Relaxed structures from a DFT study of F on Se's site in WSe2 (P63/mmc)

They can include metastable forms and reference structures, such as a clean host or a free molecule. Learned potentials proposed many of the starting structures, and made any amorphous part.

A periodic cell (FSe35W18, charge -1), relaxed in r2SCAN+rVV10 with forces of up to 0.11 eV/Å left:
54
Lattice="9.9001 0 0 4.95 8.5737 0 0 0 13.1509" pbc="T T T"
Se 1.664 0.956 1.631
Se 4.964 0.957 1.637
Se 8.259 0.955 1.634
Se 3.316 3.816 1.636
Se 6.611 3.814 1.637
Se 9.913 3.815 1.629
Se 4.96 6.673 1.637
Se 8.264 6.673 1.633
Se 11.562 6.674 1.636
W 3.305 1.903 3.296
W 6.608 1.902 3.298
W 9.905 1.904 3.29
W 4.957 4.763 3.3
W 8.258 4.76 3.295
W 11.555 4.76 3.295
W 6.607 7.62 3.295
W 9.906 7.618 3.298
W 13.205 7.622 3.3
Se 1.658 0.959 4.955
Se 4.961 0.957 4.958
Se 8.267 0.959 4.96
Se 3.311 3.813 4.958
Se 6.616 3.814 4.96
Se 9.914 3.811 4.958
Se 4.964 6.676 4.959
Se 8.261 6.67 4.959
Se 11.562 6.67 4.961
F 9.431 1.629 8.124
Se 3.224 1.935 8.196
Se 6.583 1.904 8.174
Se 8.339 4.69 8.225
Se 11.537 4.676 8.197
Se 4.956 4.762 8.198
Se 9.884 7.609 8.172
Se 13.194 7.599 8.176
Se 6.582 7.726 8.228
W 4.94 0.952 9.827
W 8.337 0.999 9.767
W 6.632 3.808 9.834
W 4.962 6.691 9.834
W 11.544 6.658 9.829
W 1.621 1.065 9.933
W 9.984 3.726 9.933
W 3.31 3.816 9.876
W 8.261 6.672 9.852
Se 3.323 1.897 11.538
Se 6.641 1.875 11.457
Se 4.985 4.778 11.504
Se 8.279 4.754 11.508
Se 11.556 4.782 11.537
Se 6.61 7.643 11.506
Se 9.903 7.621 11.485
Se 13.197 7.665 11.457
Se 9.863 1.879 11.583
